r²SCANh run on RhTa7Nb7ReO40 (space group Cm, #8) finished: volume = 17.6 Å³ per atom
r2SCAN run on Sr2PtO4 (space group Pbca, #61) finished: volume = 14.1 Å³ per atom
r²SCANh run on Au2In22Ge9S44 (space group P-1, #2) finished: volume = 22.8 Å³ per atom
r2SCAN run on Ni5Be4Zn (space group R-3m, #166) finished: volume = 9.3 Å³ per atom
HSEsol run on CaZnIn(OH)S3 (space group P-3m1) finished: volume = 18.3 Å³ per atom
r2SCAN run on La4Cu3Ge2O6 (space group C2/m, #12) finished: volume = 16.0 Å³ per atom
r2SCAN run on Hf11Nb5N16 (space group P-6m2, #187) finished: volume = 11.3 Å³ per atom
r2SCAN run on Fe3Co2Si3 (space group P63/mcm, #193) finished: volume = 11.1 Å³ per atom
r2SCAN run on Bi7Cu8TcO8Se8 (space group P4mm, #99) finished: volume = 17.2 Å³ per atom
r²SCAN+rVV10 run on KAgTe (space group P63/mmc) finished: volume = 30.7 Å³ per atom
r2SCAN run on Y7CdGa16 (space group P6/mmm, #191) finished: volume = 20.8 Å³ per atom
r2SCAN run on GeNb2Mo4S12 (space group Pnnm, #58) finished: volume = 19.6 Å³ per atom
r²SCAN+rVV10 run on SrLa2Ni2B2ON2 (space group I4/mmm, #139) finished: volume = 13.8 Å³ per atom
r²SCAN+U+rVV10 run on Cu(NO3)2 (space group P41212) finished: volume = 11.6 Å³ per atom [experiment: Cu(NO3)2 (Pmn21): volume = 12.92 Å³/atom (diffraction)]
HSE06+D3 run on KMg2BiSe (space group Pnma, #62) finished: volume = 26.2 Å³ per atom
r2SCAN run on KSbO2 (space group C2/c, #15) finished: volume = 18.8 Å³ per atom
r2SCAN run on LaRuGe3 (space group Pm-3n, #223) finished: volume = 19.3 Å³ per atom
r2SCAN run on Ho2Ac(OH)9 (space group P63/m, #176) finished: volume = 9.4 Å³ per atom
r²SCAN+rVV10 run on thallium uranate (Tl2UO4) (space group Cmce, #64) finished: volume = 18.6 Å³ per atom
r2SCAN run on Sc12Co2Ru2IrSn (space group Immm, #71) finished: volume = 20.1 Å³ per atom
r2SCAN run on Rb4TiNb18O49 (space group Immm) finished: volume = 15.2 Å³ per atom
r²SCAN+U run on Sr2Ca3V3O13 (space group P-3, #147) finished: volume = 14.1 Å³ per atom
r2SCAN run on PaFe3 (space group P63/mmc) finished: volume = 14.8 Å³ per atom
r2SCAN run on Na11CuC12O12N12 (space group C2, #5) finished: volume = 10.6 Å³ per atom